We ran DFT-HSE06 on Ca2MoO5 (space group I4mm, no. 107) (remark: doubtful) and found that its hole mass (harmonic mean over directions) is 2.457 m_e. We ran DFT-PBEsol on YAuTe2 (space group P-3m1, no. 164) (remark: doubtful: the cell is unstable against strain in DFT) and found that its elastic constant C11 is 86.93 GPa, its elastic constant C12 is 46.56 GPa, its elastic constant C13 is 53.95 GPa, its elastic constant C33 is 112.9 GPa and its elastic constant C44 is 6.07 GPa. We ran DFT-r2SCAN on copper(I) dicyanamide (CuC2N3) (space group Pnma, no. 62) and found that its calculated smallest direct gap is 2.955 eV. We ran revTPSS on Ti3Sn (space group Cmcm) (at 12 GPa) and found that its volume is 16 Å³/atom. When NaClF (space group I4/mmm, no. 139) is calculated with SCAN, the calculated band gap is 2.4 eV. We ran DFT-r2SCAN on MgBeSnPbAs4 (space group C2, no. 5) (chemically ordered, C2) (remark: doubtful: the gap is so narrow that the bands may be inverted) and found that its hole mass (harmonic mean over directions) is 0.109 m_e. When SiN2O7 (space group P63/m, no. 176) is calculated with DFT-r2SCAN, the density is 2.889 g/cm³, the mean distance to the nearest neighbour is 1.402 Å, the lattice constant a is 4.308 Å and the mean distance from the N site to its 4 nearest neighbours is 1.408 Å. When RbLiMgSe2 (space group I-4m2, no. 119) is calculated with DFT-HSE06 (remark: doubtful: it includes the strain energy of another functional's geometry), the formation energy is -1.4 eV/atom. We ran r²SCAN+rVV10 on Mo2Al3 (space group I4/mmm) (on the lattice of Fe2Al3) (remark: doubtful) and found that its density of states within about 0.2 eV of the Fermi level is 0.798 states/eV per atom. When ZrFeCo4 (space group F-43m, no. 216) is calculated with DFT (LDA), the volume is 12 Å³/atom. When TiPdNiAl (space group P-6m2, no. 187) (+2% (10-10) biaxial strain) is calculated with DFT-r2SCAN, the lattice constant c is 8.135 Å, the density is 6.740 g/cm³, the mean distance to the nearest neighbour is 2.488 Å, the shortest distance from Ti to its first shell of neighbours is 2.637 Å, the longest distance from Ti to its first shell of neighbours is 3.009 Å and the strain normal to the (10-10) plane is -1.757 %. When CuS2O7 (space group P-1, no. 2) (constrained to the CdS2O7 lattice) is calculated with DFT-HSE06, the magnetic moment is 0.1 μB/atom. When CdAlSbSe (space group R3m, no. 160) is calculated with vdW-DF-cx (remark: without LO-TO splitting), the highest zone-center phonon is 338 cm-1. When TiNi2 (space group Fd-3m, no. 227) is calculated with DFT-PBEsol, the density of states within about 0.2 eV of the Fermi level is 1.345 states/eV per atom, the shear modulus (Hill average) is 97.11 GPa, the Young's modulus (Hill average) is 251.1 GPa, the elastic constant C11 is 307.0 GPa, the elastic constant C12 is 149.9 GPa and the elastic constant C44 is 111.9 GPa. We ran DFT-r2SCAN on Na4GaCl5 (space group C2/m, no. 12) and found that its volume is 23 Å³/atom. When CoPS (pyrite-type derivative, tetragonal) is measured, the band gap is 0.4 eV (298 K). When cobalt phosphosulfide (CoPS) (space group P213, no. 198) is calculated with WC, the calculated band gap is 1.2 eV. When Ni12AlAgCu2 (space group P-1, no. 2) ((010) plane strained biaxially by +3%, remaining dimensions unchanged) is calculated with DFT-PBEsol, the density of states within about 0.4 eV of the Fermi level is 1.363 states/eV per atom, the spin polarisation near the Fermi level is -45.59 %, the largest spin moment on one atom is 0.516 μB, the energy relative to the unstrained cell is 26.13 meV/atom and the mean in-plane stress, positive in tension is 11.68 GPa. We ran PET-OMAD-S (machine-learned potential) on LiNbOsSn (space group F-43m, no. 216) and found that its formation energy is -0.3 eV/atom. When Co3Pt5 (space group Pmm2, no. 25) (constrained to the Co3Ni5 lattice) is calculated with DFT-HSE06, the density of states within about 0.2 eV of the Fermi level is 0.365 states/eV per atom, the spin polarisation near the Fermi level is -18.57 % and the largest spin moment on one atom is 2.114 μB. When Y2CoNi4Si3 (space group P-4m2) is calculated with DFT-r2SCAN, the volume is 15 Å³/atom. When Cs5CoSeO2 (space group P4/mmm, no. 123) is calculated with MACE-MPA-0 (machine-learned potential), the shear modulus (Hill average) is 8.32 GPa, the Young's modulus (Hill average) is 21.60 GPa, the elastic constant C11 is 32.90 GPa, the elastic constant C12 is 10.06 GPa, the elastic constant C13 is 9.25 GPa and the elastic constant C33 is 37.86 GPa. When LiAgHgSiTe4 (space group Pc, no. 7) is calculated with DFT-PBEsol, the formation energy is -0.2 eV/atom. When LaP (space group Pm-3m) is calculated with rev-vdW-DF2, the density of states within about 0.2 eV of the Fermi level is 0.396 states/eV per atom and the mean Fermi velocity is 3.576 10⁵ m/s. Experimentally, unstrained CuGaO2 (R-3m) has a band gap of 2.55 eV (powder, optical absorption). When delafossite CuGaO2 (space group R-3m) (+1.5% uniaxial strain along [11-20]) is calculated with DFT-HSE06, the calculated band gap is 2.4 eV. We ran mTASK on MnFeZrGe2 (space group I-4m2, no. 119) (at p = 3 GPa) and found that its density of states within about 0.2 eV of the Fermi level is 0.357 states/eV per atom, its spin polarisation near the Fermi level is -28.15 % and its largest spin moment on one atom is 3.482 μB. When V4WRu (space group P4/mmm, no. 123) is calculated with SCAN (remark: doubtful: it includes the strain energy of another functional's geometry), the formation energy is -0.3 eV/atom. When LiAgIn2Se4 (space group Aem2, no. 39) is calculated with AM05 (remark: doubtful: it includes the strain energy of another functional's geometry), the energy relative to the I-4 order is 36.32 meV/atom. We ran PBEsol+DMFT on Mo2CuCo5 (space group Amm2) and found that its largest lasting moment of a d shell in the paramagnet is 0.210 μB, its largest instantaneous moment of a d shell is 1.778 μB and its mass enhancement of the quasiparticles is 1.425. When ZnWSe4 (space group P2/c, no. 13) is calculated with DFT-PBEsol, the volume is 22 Å³/atom. When NpIr2Si2 (space group P4/nmm) (+1.5% uniaxial strain along [001]) is calculated with vdW-DF-cx (remark: not the ground state), the density of states within about 0.2 eV of the Fermi level is 1.746 states/eV per atom, the spin polarisation near the Fermi level is 72.04 % and the largest spin moment on one atom is 3.378 μB. We ran DFT-PBEsol on Fe2Mg2OTe3 (space group P-4m2, no. 115) (++−− spin pattern) and found that its calculated band gap is 0.0 eV. When W4N3 (space group Cmmm) is calculated with DFT-r2SCAN, the density is 16.58 g/cm³, the mean distance to the nearest neighbour is 2.167 Å, the lattice constant a is 6.117 Å, the lattice constant b is 8.544 Å, the lattice constant c is 2.980 Å and the mean distance from the W site to its first shell of neighbours is 2.201 Å.